DFT results

Ta₇W (space group #229) was studied in DFT (PBEsol), where its crystal density equals 17.38 g/cc, its average nearest-neighbor distance equals 2.823 angstrom, its a-axis length equals 6.520 angstrom, its average distance from W to its 8 nearest neighbors equals 2.823 angstrom and its average distance from Ta to its 8 nearest neighbors equals 2.823 angstrom.
In experiments on PbS (Fm-3m), the band gap is 0.41 eV (direct). Within MS2, galena (PbS) (space group Fm-3m) is found to have a theoretical VBM–CBM gap of 0.44 eV.
When unstrained SrS (NaCl structure, Fm-3m) is measured, the smallest direct gap is 4.83 eV (2 K, at X). Within DFT (r2SCAN), rocksalt SrS (space group #225) (under biaxial strain of -0.75% in the (001) plane) is found to have a theoretical E_g^dir of 3.349 eV.
Within DFT (r2SCAN), AlB2-type ZrB₂ (under 10 GPa pressure) is found to have a density of electronic states g(E) within roughly 0.2 eV on either side of the Fermi level of 0.097 states/eV per atom.
YAlN₂ (space group #156) (under biaxial strain of +1% in the (0001) plane) was studied in DFT (PBEsol), where its elastic stiffness c33 equals 187.1 GPa, its elastic stiffness c44 equals 42.15 GPa, its strain energy equals 1.399 meV per atom, its mean in-plane stress σ_∥ (positive = tensile) equals 1.598 GPa, its Poisson's ratio from the Hill-averaged bulk and shear moduli equals 0.353 and its v_L (polycrystal) equals 6.763 km/s.
Within DFT (PBE), TiTaRu₂ (space group #123) is found to have a density of electronic states g(E) within roughly 0.2 eV on either side of the Fermi level of 0.810 states/eV per atom and a Fermi velocity averaged over the Fermi surface of 3.046 10⁵ m/s.
Within GFN1-xTB (tight binding), ordered Ge₀.₁₂₅Si₀.₈₇₅ (space group #115) is found to have a volume per atom of 22.2 Å³ per atom.
Experiment gives Cs2AgBiBr6 (Fm-3m) a bulk modulus of 27.3 GPa. Within WC, Cs₂AgBiBr₆ (space group #225) is found to have a bulk modulus B of 27 GPa.
Within DFT (PBEsol), Hg₂Ge (space group #225) is found to have a crystal density of 11.03 g/cc, an average nearest-neighbor distance of 2.851 angstrom, an a-axis length of 6.583 angstrom and a mean Hg-site bond distance (CN = 4) of 2.851 angstrom.
Ga₂InAs₂Sb (space group #119) was studied in DFT (PBEsol), where its crystal density equals 5.499 g/cc, its average nearest-neighbor distance equals 2.540 angstrom, its a-axis length equals 4.209 angstrom, its unit-cell edge length c equals 17.93 angstrom and its mean In-site bond distance (CN = 4) equals 2.627 angstrom.
Within PET-OMAD-S (machine-learned potential), B1 ScN (-1% strain applied along the [001] axis) is found to have a strain energy of 1.350 meV per atom and a uniaxial stress (tension positive) of -3.965 GPa.
Measurements on Ir (Fm-3m) find a = 3.839 Å (293 K) and a density of 22550 kg/m³ (fcc). fcc Ir (space group Fm-3m) was studied in DFT (PBEsol), where its a-axis length equals 3.830 angstrom, its crystal density equals 22.73 g/cc, its average nearest-neighbor distance equals 2.708 angstrom and its average distance from Ir to its 12 nearest neighbors equals 2.708 angstrom.
cubic Laves phase CaPt₂ was studied in DFT (r2SCAN), where its electrical resistivity at 300 K equals 26.5 micro-ohm cm.
In the lab, Pt (Fm-3m) at ambient pressure shows a plasma energy of 5.1 eV. Within PW91, face-centered cubic Pt (under 1.5 GPa pressure) is found to have a density of electronic states g(E) within roughly 0.2 eV on either side of the Fermi level of 1.796 states/eV per atom, a Fermi velocity averaged over the Fermi surface of 4.295 10⁵ m/s, a direction-averaged Drude plasma frequency of 8.861 eV and a bulk resistivity × MFP, directional mean of 3.487 10⁻¹⁶ Ω m².
In the lab, unstrained Si (4-layer polytype, P63/mmc) shows a band gap of 1.2 eV (optical transmission). Within hybrid DFT (HSE06), hexagonal diamond Si (space group #194) (+0.5% strain applied along the [112̄0] axis) is found to have a theoretical VBM–CBM gap of 0.92 eV.
In experiments on TiB2 (P6/mmm), the band gap is 0 eV (a metal, no gap). Within revPBE, hexagonal TiB₂ is found to have a theoretical VBM–CBM gap of 0.00 eV.
When unstrained SrSe (Fm-3m) is measured, the volume is 30.23 Å³/atom (diffraction). rocksalt SrSe (space group #225) (+0.75% strain applied along the [001] axis) was studied in DFT (PBEsol), where its volume per atom equals 29.9 Å³ per atom.
LiAg₃Cl₄ (space group #221) was studied in DFT (PBEsol), where its v_L (polycrystal) equals 3.626 km/s, its polycrystalline shear wave velocity equals 1.435 km/s and its Debye temperature from elastic constants equals 179.2 K.
GaBAs₂ (space group #160) (under biaxial strain of -0.75% in the (0001) plane) was studied in MACE-MPA-0+D3(BJ) (machine-learned potential), where its strain energy equals 0.863 meV per atom and its mean in-plane stress σ_∥ (positive = tensile) equals -1.016 GPa.
ordered Cd₀.₅Zn₀.₅S (space group #115) (constrained to the CdZnSe₂ lattice) was studied in WC, where its m_e* equals 0.11 m_e.
ordered BeSe₀.₅S₀.₅ (space group #115) was studied in DFT (LDA), where its ΔH_mix relative to BeSe (F4̄3m) and BeS (F4̄3m) equals 14.19 meV per atom.
In the lab, unstrained KTaO3 (Pm-3m) shows a volume of 12.69 Å³/atom (298 K, diffraction). cubic KTaO₃ (under biaxial strain of +1.5% in the (001) plane) was studied in DFT (PBEsol), where its volume per atom equals 13.0 Å³ per atom.
Experimentally, unstrained Mg (hcp, P63/mmc) has a resistivity of 4.46 μΩ cm (273 to 293 K). Within DFT (r2SCAN), alpha-Mg (under biaxial strain of +3% in the (0001) plane, other dimensions fixed) is found to have an electrical resistivity at 300 K of 4.7 micro-ohm cm.
YPd₂Sn (space group #225) was studied in DFT (PBEsol), where its bulk modulus B equals 125 GPa.